First-principles data

At the r²SCAN+rVV10 level, Pb₂In₂STe₄ (space group No. 164) shows a volume per atom of 31.0 A^3/atom. At the rMS-RPBEl level, Mg4STe3 (space group Cm) (-2% biaxial strain in the (001) plane) shows a volume per atom of 31.1 A^3/atom. At the GFN1-xTB (tight binding) level, TiSi3C4 (space group P3m1) shows a volume per atom of 11.3 A^3/atom. At the DFT (r2SCAN) level, CoPt₃ (space group No. 166) shows a volume per atom of 14.4 A^3/atom. As measured, CoPt3 (Pm-3m) has a volume of 14.06 Å³/atom (diffraction). At the hybrid DFT (HSE06) level, Hf2AlC (space group R-3m) shows a volume per atom of 16.6 A^3/atom. At the DFT-PBEsol level, La₂AsO₂ (space group No. 139) shows a volume per atom of 20.8 A^3/atom. At the r²SCAN+SOC level, AlB3Sb4 (space group R3m) shows a volume per atom of 20.7 A^3/atom. At the DFT-PBEsol level, HgCd₂Se₃ (space group No. 9) shows a volume per atom of 28.4 A^3/atom. At the BEEF-vdW level, Ta₂W₄Mo (space group No. 166) (uniaxial strain ∥ [0001]: +0.8%) shows a volume per atom of 16.7 A^3/atom. At the r²SCAN+D3(BJ) level, ZrSeTe (space group No. 164) shows a volume per atom of 28.0 A^3/atom. At the PET-OMat-S (machine-learned potential) level, BaTl₂As₂ (space group No. 166) shows a volume per atom of 33.4 A^3/atom. According to vdW-DF3-opt2, GePTe₃ (space group No. 148) ((0001) plane strained biaxially by +1.5%) has a volume per atom of 29.0 A^3/atom. According to DFT (r2SCAN), AgTaF₆ (silver hexafluorotantalate) (space group No. 166) has a volume per atom of 13.9 A^3/atom. As measured, AgTaF6 (P42/mcm) has a volume of 14.98 Å³/atom (diffraction). At the DFT (LDA) level, IrPtSn4 (space group P4/mmm) shows a volume per atom of 21.2 A^3/atom. According to DFT-PBEsol, Cs₂NaInBr₅Cl (space group No. 107) has a volume per atom of 33.1 A^3/atom. At the DFT (r2SCAN) level, Cu₂ZnGeSeS₃ (space group No. 8) shows a volume per atom of 19.3 A^3/atom.